Calculated properties

1. trigonal RuNi<sub>2</sub>Si<sub>6</sub> (P-3m1, #164): DFT-LDA DOS near E<sub>F</sub> (about ±0.2 eV) 0.258 states/eV per atom
2. rhombohedral Sc<sub>2</sub>YInO<sub>6</sub> (R3, #146): GGA-PBEsol electron effective mass m* 0.50 m_0
3. PdAg7 (Pmm2): PET-OMAD-S (machine-learned potential) mean atomic volume 16.3 Å³/atom
4. wurtzite CdS (P6<sub>3</sub>mc, #186): r²SCAN mean atomic volume 25.4 Å³/atom [experimental value: volume 25.12 Å³/atom (diffraction)]
5. rutile (TiO<sub>2</sub>), at 5 gigapascals: optB86b-vdW computed VBM–CBM gap 1.82 eV [experimental value: TiO2 (rutile, P42/mnm) at ambient pressure: band gap 3.0 eV (bulk)]
6. trigonal ordered ScIn<sub>0.5</sub>Ga<sub>0.5</sub>O<sub>3</sub> (P-3m1, #164): GW (G₀W₀@PBEsol) computed smallest direct gap 3.220 eV
7. rhombohedral GeSi<sub>6</sub>C<sub>7</sub> (R3m, #160): revPBE (remark: doubtful: it includes the strain energy of another functional's geometry) formation enthalpy -0.12 eV per atom
8. monoclinic ordered In<sub>0.5</sub>Ga<sub>0.5</sub>AlO<sub>3</sub> (Cm, #8), -1.5% equibiaxial strain in (010): GGA-PBEsol unit-cell parameter a 12.14 Å, cell length b 3.099 Å, unit-cell edge length c 5.805 Å, crystallographic density D<sub>x</sub> 5.229 g/cc, avg. NN distance r<sub>NN</sub> 1.838 Å, shortest Al–X distance (X in the first shell) 1.758 Å
9. Zn4S3Se (P3m1), -1% uniaxial strain along [0001]: GGA-PBE electron effective mass m* 0.17 m_0
10. tetragonal Cu<sub>2</sub>In<sub>5</sub> (I4/mmm, #139), at 8 gigapascals: GGA-PBE volume change -11.80 %
11. cubic Si (Ia-3, #206), +2% equibiaxial strain in (001): EDIP (force field) (remark: without LO-TO splitting) maximum zone-center phonon frequency (no LO-TO splitting) 563 1/cm [experimental value: unstrained Si (Fd-3m): highest zone-centre phonon 520 cm⁻¹ (Raman scattering)]
12. GeBi<sub>2</sub>Te<sub>4</sub>, 2D form, biaxially strained in plane by +1%: GGA-PBEsol (remark: without LO-TO splitting) maximum zone-center phonon frequency (no LO-TO splitting) 176 1/cm
13. monoclinic ordered In<sub>0.5</sub>GaAl<sub>0.5</sub>O<sub>3</sub> (Cm, #8): DFT-LDA computed VBM–CBM gap 1.83 eV
14. lithium niobite (LiNbO<sub>2</sub>), +3% biaxial strain in (0001), no Poisson relaxation: MACE-MPA-0 (machine-learned potential) (remark: without LO-TO splitting) maximum zone-center phonon frequency (no LO-TO splitting) 508 1/cm
15. InSe, 2D form, uniaxial strain of +2.4% in the sheet plane, transverse to the shortest primitive vector: GGA-PBEsol electron effective mass m* 0.17 m_0
16. tetragonal CaPbZrTiO<sub>6</sub> (P4mm, #99): r²SCAN electron effective mass m* 0.84 m_0
17. hexagonal HfMn (P-6m2, #187): MACE-MPA-0 (machine-learned potential) (remark: not the ground state; doubtful: it relaxed to a cell whose proportions differ from the given one's by over 8%) elastic tensor component C<sub>11</sub> 122.7 GPa, elastic tensor component C<sub>12</sub> 147.2 GPa, elastic tensor component C<sub>13</sub> 48.00 GPa, elastic tensor component C<sub>33</sub> 139.4 GPa, elastic tensor component C<sub>44</sub> 45.74 GPa
18. SiO2 (Fddd), +0.5% uniaxial strain along [100]: non-SCC DFTB (tight binding) energy difference ΔE with respect to the unstrained lattice 0.124 meV per atom, σ<sub>uniaxial</sub> (tensile > 0) 0.611 GPa
19. wurtzite CdTe (P6<sub>3</sub>mc, #186): GGA-PBEsol computed smallest direct gap 0.711 eV [experimental value: CdTe (wurtzite, P63mc): band gap 1.53 eV (nanostructure, micro-photoluminescence)]
20. Bi<sub>2</sub>Te<sub>2</sub>S, 2D form: GGA-PBE hole effective mass m<sub>h</sub>* harmonically averaged over directions 0.360 m_0
21. cubic Ti<sub>4</sub>C<sub>3</sub>N (Pm-3m, #221): PET-OMAD-S (machine-learned potential) G<sub>H</sub> 167.4 GPa, VRH Young's modulus 414.1 GPa, elastic tensor component C<sub>11</sub> 544.1 GPa, elastic tensor component C<sub>12</sub> 121.6 GPa, elastic tensor component C<sub>44</sub> 143.2 GPa, Poisson's ratio (Voigt–Reuss–Hill average) 0.237
22. monoclinic H<sub>4</sub>MnO<sub>2</sub>Br<sub>2</sub> (C2/m, #12), uniaxially strained by +2% along [010]: r²SCAN (remark: not the ground state) unit-cell parameter a 7.726 Å, cell length b 9.058 Å, unit-cell edge length c 3.877 Å, crystallographic density D<sub>x</sub> 3.118 g/cc, avg. NN distance r<sub>NN</sub> 1.417 Å, shortest O–X distance (X in the first shell) 0.976 Å [experimental value: unstrained H4MnO2Br2 (CoCl2·2H2O type, monoclinic, C2/m): density 3.102 g/cm³ (298 K, X-ray density)]
23. cubic BP: r²SCAN+D3(BJ) G<sub>H</sub> 178.6 GPa, VRH Young's modulus 399.1 GPa, elastic tensor component C<sub>11</sub> 369.2 GPa, elastic tensor component C<sub>12</sub> 75.98 GPa, elastic tensor component C<sub>44</sub> 203.8 GPa [experimental value: shear modulus 157 GPa (polycrystal, derived from nanoindentation modulus and X-ray bulk modulus), Young's modulus 324 GPa, C11 315 GPa (cubic, single crystal, 298 K), C12 100 GPa (zincblende, 298 K, Brillouin scattering), C44 160 GPa (293 K)]
24. C14 Laves phase TiFe<sub>2</sub>, -1% equibiaxial strain in (11-20): GGA-PBEsol DOS near E<sub>F</sub> (about ±0.4 eV) 1.294 states/eV per atom, spin polarisation near the Fermi level -10.50 %, maximum spin magnetic moment on a single atom 0.923 μ_B, ⟨σ<sub>∥</sub>⟩ (tension positive) -3.634 GPa [experimental value: TiFe2 (P63/mmc): ordered moment 1.4 μB (for Fe, the largest, on the 6h site, at 4 K)]